DFT results

Boltzmann equation in r²SCAN+rVV10 predicts that chalcopyrite BeGeAs2 (temperature: 300) has an average lattice thermal conductivity at 300 K (r2SCAN+rVV10) of 47.1 W m-1 K-1, a smallest principal value of the lattice thermal conductivity tensor at 300 K from the Boltzmann transport equation with r²SCAN of 45.92 W m-1 K-1, a κph anisotropy ratio (max/min, 300 K, r2SCAN-BTE) of 1.04, an average relative linewidth ⟨Γ/ω⟩ at 300 K from the r2SCAN phonon Boltzmann equation of 0.25 % and a relative coherence contribution to the lattice thermal conductivity at 300 K (BTE, r2SCAN) of 0.29 %.

Boltzmann equation in r²SCAN+rVV10 gives ordered CdIn3SnAs0.5P4.5 (space group C2) (temperature: 300) an average lattice thermal conductivity at 300 K (r2SCAN+rVV10) of 21.0 W m-1 K-1, a smallest principal value of the lattice thermal conductivity tensor at 300 K from the Boltzmann transport equation with r²SCAN of 18.51 W m-1 K-1, a κph anisotropy ratio (max/min, 300 K, r2SCAN-BTE) of 1.21 and an average relative linewidth ⟨Γ/ω⟩ at 300 K from the r2SCAN phonon Boltzmann equation of 0.49 %.

Boltzmann equation in r²SCAN+rVV10 gives Be6Al4Si8C11N4 (space group P3m1) (temperature: 300) an average lattice thermal conductivity at 300 K (r2SCAN+rVV10) of 117.6 W m-1 K-1, an average relative linewidth ⟨Γ/ω⟩ at 300 K from the r2SCAN phonon Boltzmann equation of 0.32 % and a relative coherence contribution to the lattice thermal conductivity at 300 K (BTE, r2SCAN) of 0.51 %.

Boltzmann equation in r²SCAN+rVV10 predicts that ordered In0.5Ga0.5S (space group R3m) (temperature: 300) has an average lattice thermal conductivity at 300 K (r2SCAN+rVV10) of 15.1 W m-1 K-1, a smallest principal value of the lattice thermal conductivity tensor at 300 K from the Boltzmann transport equation with r²SCAN of 1.80 W m-1 K-1, a κph anisotropy ratio (max/min, 300 K, r2SCAN-BTE) of 12.05, an average relative linewidth ⟨Γ/ω⟩ at 300 K from the r2SCAN phonon Boltzmann equation of 0.61 % and a relative coherence contribution to the lattice thermal conductivity at 300 K (BTE, r2SCAN) of 0.25 %.

Boltzmann equation in r²SCAN+rVV10 gives BeGa2GeP4 (space group I-42m) (temperature: 300) an average lattice thermal conductivity at 300 K (r2SCAN+rVV10) of 49.8 W m-1 K-1, a smallest principal value of the lattice thermal conductivity tensor at 300 K from the Boltzmann transport equation with r²SCAN of 47.38 W m-1 K-1, a κph anisotropy ratio (max/min, 300 K, r2SCAN-BTE) of 1.08, an average relative linewidth ⟨Γ/ω⟩ at 300 K from the r2SCAN phonon Boltzmann equation of 0.31 % and a relative coherence contribution to the lattice thermal conductivity at 300 K (BTE, r2SCAN) of 0.14 %.

Boltzmann equation in r²SCAN+rVV10 gives CsInTe2 (space group I4/mcm) (temperature: 300) an average lattice thermal conductivity at 300 K (r2SCAN+rVV10) of 1.29 W m-1 K-1, a smallest principal value of the lattice thermal conductivity tensor at 300 K from the Boltzmann transport equation with r²SCAN of 0.90 W m-1 K-1, a κph anisotropy ratio (max/min, 300 K, r2SCAN-BTE) of 2.32, an average relative linewidth ⟨Γ/ω⟩ at 300 K from the r2SCAN phonon Boltzmann equation of 2.16 % and a relative coherence contribution to the lattice thermal conductivity at 300 K (BTE, r2SCAN) of 4.97 %.

Boltzmann equation in r²SCAN+rVV10 predicts that Ag3AuGa4Te8 (space group P1) (temperature: 300) has an average lattice thermal conductivity at 300 K (r2SCAN+rVV10) of 0.44 W m-1 K-1, a smallest principal value of the lattice thermal conductivity tensor at 300 K from the Boltzmann transport equation with r²SCAN of 0.39 W m-1 K-1, a κph anisotropy ratio (max/min, 300 K, r2SCAN-BTE) of 1.23, an average relative linewidth ⟨Γ/ω⟩ at 300 K from the r2SCAN phonon Boltzmann equation of 6.15 % and a relative coherence contribution to the lattice thermal conductivity at 300 K (BTE, r2SCAN) of 28.27 %.

Boltzmann equation in r²SCAN+rVV10 predicts that Tb2MnVO8 (space group I-4m2) (temperature: 300) (remark: without scattering by spins) has an average lattice thermal conductivity at 300 K (r2SCAN+rVV10) of 8.6 W m-1 K-1, a smallest principal value of the lattice thermal conductivity tensor at 300 K from the Boltzmann transport equation with r²SCAN of 8.03 W m-1 K-1 and a κph anisotropy ratio (max/min, 300 K, r2SCAN-BTE) of 1.22.

Boltzmann equation in r²SCAN+rVV10 gives AgAuGa2Te4 (space group I-4) (temperature: 300) an average lattice thermal conductivity at 300 K (r2SCAN+rVV10) of 0.55 W m-1 K-1, a smallest principal value of the lattice thermal conductivity tensor at 300 K from the Boltzmann transport equation with r²SCAN of 0.50 W m-1 K-1, a κph anisotropy ratio (max/min, 300 K, r2SCAN-BTE) of 1.17, an average relative linewidth ⟨Γ/ω⟩ at 300 K from the r2SCAN phonon Boltzmann equation of 6.44 % and a relative coherence contribution to the lattice thermal conductivity at 300 K (BTE, r2SCAN) of 18.34 %.

Boltzmann equation in r²SCAN+rVV10 gives ZnGaSnAs3 (space group Cm) (temperature: 300) an average lattice thermal conductivity at 300 K (r2SCAN+rVV10) of 19.3 W m-1 K-1, a smallest principal value of the lattice thermal conductivity tensor at 300 K from the Boltzmann transport equation with r²SCAN of 17.46 W m-1 K-1, a κph anisotropy ratio (max/min, 300 K, r2SCAN-BTE) of 1.25, an average relative linewidth ⟨Γ/ω⟩ at 300 K from the r2SCAN phonon Boltzmann equation of 0.90 % and a relative coherence contribution to the lattice thermal conductivity at 300 K (BTE, r2SCAN) of 0.00 %.

Boltzmann equation in r²SCAN+rVV10 predicts that Zn3CoS4 (space group P-43m) (temperature: 300) (remark: without scattering by spins) has an average lattice thermal conductivity at 300 K (r2SCAN+rVV10) of 40.8 W m-1 K-1, a smallest principal value of the lattice thermal conductivity tensor at 300 K from the Boltzmann transport equation with r²SCAN of 40.75 W m-1 K-1 and a κph anisotropy ratio (max/min, 300 K, r2SCAN-BTE) of 1.00.

Boltzmann equation in r²SCAN+rVV10 predicts that ordered Ga0.5Al0.5Sb (space group I-42d) (temperature: 300) has an average lattice thermal conductivity at 300 K (r2SCAN+rVV10) of 41.9 W m-1 K-1, a smallest principal value of the lattice thermal conductivity tensor at 300 K from the Boltzmann transport equation with r²SCAN of 40.12 W m-1 K-1, a κph anisotropy ratio (max/min, 300 K, r2SCAN-BTE) of 1.07, an average relative linewidth ⟨Γ/ω⟩ at 300 K from the r2SCAN phonon Boltzmann equation of 0.43 % and a relative coherence contribution to the lattice thermal conductivity at 300 K (BTE, r2SCAN) of 0.36 %.

Boltzmann equation in r²SCAN+rVV10 predicts that ordered Ge0.75Si0.25S2 (space group P-4m2) (temperature: 300) has an average lattice thermal conductivity at 300 K (r2SCAN+rVV10) of 25.6 W m-1 K-1, a smallest principal value of the lattice thermal conductivity tensor at 300 K from the Boltzmann transport equation with r²SCAN of 0.77 W m-1 K-1, a κph anisotropy ratio (max/min, 300 K, r2SCAN-BTE) of 49.05, an average relative linewidth ⟨Γ/ω⟩ at 300 K from the r2SCAN phonon Boltzmann equation of 0.70 % and a relative coherence contribution to the lattice thermal conductivity at 300 K (BTE, r2SCAN) of 1.00 %.

Boltzmann equation in r²SCAN+rVV10 gives PtSnS4 (space group P-3m1) (temperature: 300) an average lattice thermal conductivity at 300 K (r2SCAN+rVV10) of 33.3 W m-1 K-1, a smallest principal value of the lattice thermal conductivity tensor at 300 K from the Boltzmann transport equation with r²SCAN of 1.38 W m-1 K-1, a κph anisotropy ratio (max/min, 300 K, r2SCAN-BTE) of 35.70, an average relative linewidth ⟨Γ/ω⟩ at 300 K from the r2SCAN phonon Boltzmann equation of 1.10 % and a relative coherence contribution to the lattice thermal conductivity at 300 K (BTE, r2SCAN) of 0.00 %.

Boltzmann equation in r²SCAN+rVV10 predicts that GeS2 (space group P42/nmc) (temperature: 300) has an average lattice thermal conductivity at 300 K (r2SCAN+rVV10) of 24.4 W m-1 K-1, a smallest principal value of the lattice thermal conductivity tensor at 300 K from the Boltzmann transport equation with r²SCAN of 1.29 W m-1 K-1, a κph anisotropy ratio (max/min, 300 K, r2SCAN-BTE) of 27.80, an average relative linewidth ⟨Γ/ω⟩ at 300 K from the r2SCAN phonon Boltzmann equation of 0.80 % and a relative coherence contribution to the lattice thermal conductivity at 300 K (BTE, r2SCAN) of 1.00 %.

Boltzmann equation in r²SCAN+rVV10 gives rock-salt MgS (space group Fm-3m) (temperature: 300) an average lattice thermal conductivity at 300 K (r2SCAN+rVV10) of 19.0 W m-1 K-1, a smallest principal value of the lattice thermal conductivity tensor at 300 K from the Boltzmann transport equation with r²SCAN of 19.05 W m-1 K-1, a κph anisotropy ratio (max/min, 300 K, r2SCAN-BTE) of 1.00, an average relative linewidth ⟨Γ/ω⟩ at 300 K from the r2SCAN phonon Boltzmann equation of 1.21 % and a relative coherence contribution to the lattice thermal conductivity at 300 K (BTE, r2SCAN) of 0.98 %.

Boltzmann equation in r²SCAN+rVV10 gives K4BeSb2 (space group R-3m) (temperature: 300) an average lattice thermal conductivity at 300 K (r2SCAN+rVV10) of 1.14 W m-1 K-1, a smallest principal value of the lattice thermal conductivity tensor at 300 K from the Boltzmann transport equation with r²SCAN of 1.14 W m-1 K-1, a κph anisotropy ratio (max/min, 300 K, r2SCAN-BTE) of 1.01, an average relative linewidth ⟨Γ/ω⟩ at 300 K from the r2SCAN phonon Boltzmann equation of 3.52 % and a relative coherence contribution to the lattice thermal conductivity at 300 K (BTE, r2SCAN) of 8.04 %.

Boltzmann equation in r²SCAN+rVV10 gives WO2 (space group P63/mmc) (temperature: 300) an average lattice thermal conductivity at 300 K (r2SCAN+rVV10) of 172.9 W m-1 K-1, a smallest principal value of the lattice thermal conductivity tensor at 300 K from the Boltzmann transport equation with r²SCAN of 2.68 W m-1 K-1, a κph anisotropy ratio (max/min, 300 K, r2SCAN-BTE) of 96.28, an average relative linewidth ⟨Γ/ω⟩ at 300 K from the r2SCAN phonon Boltzmann equation of 0.30 % and a relative coherence contribution to the lattice thermal conductivity at 300 K (BTE, r2SCAN) of 0.00 %.

Boltzmann equation in r²SCAN+rVV10 gives ZnAlAsSe (space group P3m1) (temperature: 300) an average lattice thermal conductivity at 300 K (r2SCAN+rVV10) of 15.8 W m-1 K-1, a smallest principal value of the lattice thermal conductivity tensor at 300 K from the Boltzmann transport equation with r²SCAN of 9.98 W m-1 K-1, a κph anisotropy ratio (max/min, 300 K, r2SCAN-BTE) of 1.88, an average relative linewidth ⟨Γ/ω⟩ at 300 K from the r2SCAN phonon Boltzmann equation of 0.69 % and a relative coherence contribution to the lattice thermal conductivity at 300 K (BTE, r2SCAN) of 0.86 %.

Boltzmann equation in r²SCAN+rVV10 predicts that CuGaGe2N4 (space group I-4) (temperature: 300) has an average lattice thermal conductivity at 300 K (r2SCAN+rVV10) of 23.6 W m-1 K-1, a smallest principal value of the lattice thermal conductivity tensor at 300 K from the Boltzmann transport equation with r²SCAN of 21.85 W m-1 K-1, a κph anisotropy ratio (max/min, 300 K, r2SCAN-BTE) of 1.24, an average relative linewidth ⟨Γ/ω⟩ at 300 K from the r2SCAN phonon Boltzmann equation of 0.71 % and a relative coherence contribution to the lattice thermal conductivity at 300 K (BTE, r2SCAN) of 0.50 %.

Boltzmann equation in r²SCAN+rVV10 predicts that LuHfPO2 (space group P3m1) (temperature: 300) has an average lattice thermal conductivity at 300 K (r2SCAN+rVV10) of 12.1 W m-1 K-1, a smallest principal value of the lattice thermal conductivity tensor at 300 K from the Boltzmann transport equation with r²SCAN of 11.58 W m-1 K-1, a κph anisotropy ratio (max/min, 300 K, r2SCAN-BTE) of 1.06, an average relative linewidth ⟨Γ/ω⟩ at 300 K from the r2SCAN phonon Boltzmann equation of 1.46 % and a relative coherence contribution to the lattice thermal conductivity at 300 K (BTE, r2SCAN) of 1.16 %.

Boltzmann equation in r²SCAN+rVV10 gives Tl2PdAs2Se5 (space group C2/c) (temperature: 300) an average lattice thermal conductivity at 300 K (r2SCAN+rVV10) of 0.48 W m-1 K-1, a smallest principal value of the lattice thermal conductivity tensor at 300 K from the Boltzmann transport equation with r²SCAN of 0.37 W m-1 K-1, a κph anisotropy ratio (max/min, 300 K, r2SCAN-BTE) of 1.63, an average relative linewidth ⟨Γ/ω⟩ at 300 K from the r2SCAN phonon Boltzmann equation of 4.46 % and a relative coherence contribution to the lattice thermal conductivity at 300 K (BTE, r2SCAN) of 29.04 %.

Boltzmann equation in r²SCAN+D4 predicts that 2H-MoSe2 (space group P63/mmc) (temperature: 300) has an average lattice thermal conductivity at 300 K (r2SCAN+rVV10) of 35.8 W m-1 K-1, a smallest principal value of the lattice thermal conductivity tensor at 300 K from the Boltzmann transport equation with r²SCAN of 2.37 W m-1 K-1, a κph anisotropy ratio (max/min, 300 K, r2SCAN-BTE) of 22.21, an average relative linewidth ⟨Γ/ω⟩ at 300 K from the r2SCAN phonon Boltzmann equation of 0.32 % and a relative coherence contribution to the lattice thermal conductivity at 300 K (BTE, r2SCAN) of 0.10 %. When it is measured, the thermal conductivity is 30 W/(m K) (in the basal plane, 295 K, frequency-domain magneto-optical Kerr effect).

Boltzmann equation in r²SCAN+rVV10 gives Be2PoTe (space group R3m) (temperature: 300) an average lattice thermal conductivity at 300 K (r2SCAN+rVV10) of 43.8 W m-1 K-1, a smallest principal value of the lattice thermal conductivity tensor at 300 K from the Boltzmann transport equation with r²SCAN of 33.38 W m-1 K-1, a κph anisotropy ratio (max/min, 300 K, r2SCAN-BTE) of 1.47, an average relative linewidth ⟨Γ/ω⟩ at 300 K from the r2SCAN phonon Boltzmann equation of 0.36 % and a relative coherence contribution to the lattice thermal conductivity at 300 K (BTE, r2SCAN) of 0.15 %.

Boltzmann equation in r²SCAN+rVV10 gives CuAu-I ordered In0.5Ga0.5As (temperature: 300) an average lattice thermal conductivity at 300 K (r2SCAN+rVV10) of 21.0 W m-1 K-1, a smallest principal value of the lattice thermal conductivity tensor at 300 K from the Boltzmann transport equation with r²SCAN of 19.14 W m-1 K-1, a κph anisotropy ratio (max/min, 300 K, r2SCAN-BTE) of 1.14, an average relative linewidth ⟨Γ/ω⟩ at 300 K from the r2SCAN phonon Boltzmann equation of 0.80 % and a relative coherence contribution to the lattice thermal conductivity at 300 K (BTE, r2SCAN) of 0.00 %. As measured, In0.5Ga0.5As (alloy, F-43m) has a thermal conductivity of 5 W/(m K) (polycrystal, lattice part, minimum of the alloy series).

Boltzmann equation in r²SCAN+rVV10 predicts that Zn2SbI (space group I-42d) (temperature: 300) has an average lattice thermal conductivity at 300 K (r2SCAN+rVV10) of 0.84 W m-1 K-1, a smallest principal value of the lattice thermal conductivity tensor at 300 K from the Boltzmann transport equation with r²SCAN of 0.84 W m-1 K-1, a κph anisotropy ratio (max/min, 300 K, r2SCAN-BTE) of 1.00, an average relative linewidth ⟨Γ/ω⟩ at 300 K from the r2SCAN phonon Boltzmann equation of 6.80 % and a relative coherence contribution to the lattice thermal conductivity at 300 K (BTE, r2SCAN) of 17.07 %.

Boltzmann equation in r²SCAN+rVV10 predicts that CsSbAs (space group C2/m) (temperature: 300) has an average lattice thermal conductivity at 300 K (r2SCAN+rVV10) of 0.90 W m-1 K-1, a smallest principal value of the lattice thermal conductivity tensor at 300 K from the Boltzmann transport equation with r²SCAN of 0.44 W m-1 K-1, a κph anisotropy ratio (max/min, 300 K, r2SCAN-BTE) of 3.42, an average relative linewidth ⟨Γ/ω⟩ at 300 K from the r2SCAN phonon Boltzmann equation of 3.27 % and a relative coherence contribution to the lattice thermal conductivity at 300 K (BTE, r2SCAN) of 8.26 %.

Boltzmann equation in r²SCAN+rVV10 predicts that MoOS (space group R3m) (temperature: 300) has an average lattice thermal conductivity at 300 K (r2SCAN+rVV10) of 75.2 W m-1 K-1, a smallest principal value of the lattice thermal conductivity tensor at 300 K from the Boltzmann transport equation with r²SCAN of 3.75 W m-1 K-1, a κph anisotropy ratio (max/min, 300 K, r2SCAN-BTE) of 29.59, an average relative linewidth ⟨Γ/ω⟩ at 300 K from the r2SCAN phonon Boltzmann equation of 0.30 % and a relative coherence contribution to the lattice thermal conductivity at 300 K (BTE, r2SCAN) of 0.04 %.

Boltzmann equation in r²SCAN+rVV10 gives CaCo2SiO6 (space group C2/m) (temperature: 300) an average lattice thermal conductivity at 300 K (r2SCAN+rVV10) of 28.1 W m-1 K-1, a smallest principal value of the lattice thermal conductivity tensor at 300 K from the Boltzmann transport equation with r²SCAN of 8.85 W m-1 K-1, a κph anisotropy ratio (max/min, 300 K, r2SCAN-BTE) of 4.40, an average relative linewidth ⟨Γ/ω⟩ at 300 K from the r2SCAN phonon Boltzmann equation of 0.59 % and a relative coherence contribution to the lattice thermal conductivity at 300 K (BTE, r2SCAN) of 1.21 %.

Boltzmann equation in r²SCAN+rVV10 predicts that Tl2MgSnTe4 (space group I-42m) (temperature: 300) has an average lattice thermal conductivity at 300 K (r2SCAN+rVV10) of 0.37 W m-1 K-1, a smallest principal value of the lattice thermal conductivity tensor at 300 K from the Boltzmann transport equation with r²SCAN of 0.27 W m-1 K-1, a κph anisotropy ratio (max/min, 300 K, r2SCAN-BTE) of 2.16, an average relative linewidth ⟨Γ/ω⟩ at 300 K from the r2SCAN phonon Boltzmann equation of 7.36 % and a relative coherence contribution to the lattice thermal conductivity at 300 K (BTE, r2SCAN) of 19.43 %.

Boltzmann equation in r²SCAN+rVV10 gives MgBe3Te4 (space group P-43m) (temperature: 300) an average lattice thermal conductivity at 300 K (r2SCAN+rVV10) of 20.0 W m-1 K-1, a smallest principal value of the lattice thermal conductivity tensor at 300 K from the Boltzmann transport equation with r²SCAN of 20.04 W m-1 K-1, a κph anisotropy ratio (max/min, 300 K, r2SCAN-BTE) of 1.00, an average relative linewidth ⟨Γ/ω⟩ at 300 K from the r2SCAN phonon Boltzmann equation of 0.71 % and a relative coherence contribution to the lattice thermal conductivity at 300 K (BTE, r2SCAN) of 0.85 %.

Boltzmann equation in r²SCAN+rVV10 gives Be5PoTe4 (space group I-4) (temperature: 300) an average lattice thermal conductivity at 300 K (r2SCAN+rVV10) of 33.7 W m-1 K-1, a smallest principal value of the lattice thermal conductivity tensor at 300 K from the Boltzmann transport equation with r²SCAN of 33.62 W m-1 K-1, a κph anisotropy ratio (max/min, 300 K, r2SCAN-BTE) of 1.01, an average relative linewidth ⟨Γ/ω⟩ at 300 K from the r2SCAN phonon Boltzmann equation of 0.26 % and a relative coherence contribution to the lattice thermal conductivity at 300 K (BTE, r2SCAN) of 0.27 %.